DFT results

Crystal & Space group & Case & Functional & Remark & ω_max(Γ) [cm-1] & experiment \\
\hline
Pb3MoO6 (lead molybdenum oxide) & No. 148 & - & HSE06 & without LO-TO splitting & 751 & - \\
ordered MnSe0.125Te0.875 & No. 156 & on the lattice of Zn8SeTe7 & PET-OMat-S (machine-learned potential) & without LO-TO splitting & 227 & - \\
Ag2CuAsSe4 & No. 82 & - & PBEsol & without LO-TO splitting & 235 & - \\
LiBiH6 (lithium bismuth hydride) & No. 149 & - & PBEsol & without LO-TO splitting & 1425 & - \\
intermetallic BaCuSn & No. 194 & - & r²SCAN & without LO-TO splitting & 175 & - \\
InSb-IV & No. 63 & +2.4% uniaxial strain along [001] & MACE-MPA-0 (machine-learned potential) & doubtful: it relaxed to a cell whose proportions differ from the given one's by over 8%; without LO-TO splitting & 130 & unstrained InSb (zincblende, F-43m): highest zone-centre phonon 179.6 cm⁻¹ (300 K, polarized micro-Raman) \\
LiHS & No. 40 & - & PBEsol & without LO-TO splitting & 2532 & - \\
AlB2-type NbB2 & - & -1.6% biaxial strain in the (10-10) plane & PET-OMAD-S (machine-learned potential) & without LO-TO splitting & 812 & - \\
intermetallic Y2PtCu & No. 123 & - & PBEsol & without LO-TO splitting & 179 & - \\
ordered Si0.5Sn0.5 & No. 8 & at 1.5 GPa & PBEsol & without LO-TO splitting & 464 & - \\
YGaN2 (yttrium gallium nitride) & No. 115 & - & PET-OMAD-S (machine-learned potential) & without LO-TO splitting & 590 & - \\
SrPH & No. 160 & - & PBEsol+D3 & without LO-TO splitting & 2069 & - \\
CrB-type ZrAl & - & - & HSE06 & without LO-TO splitting & 391 & - \\
Au3Cu & I4/mmm & -1.2% biaxial strain in the (100) plane & r²SCAN & without LO-TO splitting & 158 & - \\
KAu2SbSe4 & No. 121 & - & PBEsol & without LO-TO splitting & 178 & - \\
Sc3In3BN7 & R3m & - & MACE-MPA-0 (machine-learned potential) & without LO-TO splitting & 608 & - \\
V2IrC (vanadium iridium carbide) & No. 160 & +1% uniaxial strain along [11-20], other dimensions held & HSE06 & without LO-TO splitting & 753 & - \\
CsRbLi2S2 (cesium rubidium lithium sulfide) & No. 99 & - & PBEsol & without LO-TO splitting & 390 & - \\
intermetallic Sc4PdNi2Cu & No. 166 & +3% shear strain between [0001] and [1-100] & PET-OMAD-S (machine-learned potential) & without LO-TO splitting & 266 & - \\
LiSiNO & Pmmn & - & PBEsol & without LO-TO splitting & 832 & - \\
ordered Sn0.25Si0.75 & No. 59 & -0.75% biaxial strain in the (010) plane & PBEsol & without LO-TO splitting & 495 & - \\
Al2O3 & R-3 & - & PBEsol & without LO-TO splitting & 728 & Al2O3 (corundum, R-3c): highest zone-centre phonon 751 cm⁻¹ (ceramic, Raman backscattering) \\
In2Al2PAs3 & R3m & +1.12% shear strain between [1-100] and [11-20] & r²SCAN & without LO-TO splitting & 373 & - \\
Sr2AgAl & Fm-3m & - & LDA & without LO-TO splitting & 180 & - \\
CsInS2 (cesium indium sulfide) & No. 166 & - & PBEsol & without LO-TO splitting & 277 & - \\
ordered MgSe0.5Te0.5 & No. 160 & -3.6% biaxial strain in the (0001) plane & PBEsol & without LO-TO splitting & 313 & - \\
Au2CuAl3 & P-3m1 & - & r²SCAN & without LO-TO splitting & 271 & - \\
YAlN2 & P3m1 & - & PBEsol & without LO-TO splitting & 705 & - \\
HfZr2MoN4 & Pmmm & - & PBEsol & without LO-TO splitting & 547 & - \\
SnCd2SSe2 & No. 156 & - & r²SCAN & without LO-TO splitting & 213 & - \\
TaTi3S4Se4 & P3m1 & - & r2SCAN+D3(BJ) & without LO-TO splitting & 378 & - \\
LiLa2AuO2Se2 & No. 115 & - & PBEsol & without LO-TO splitting & 433 & - \\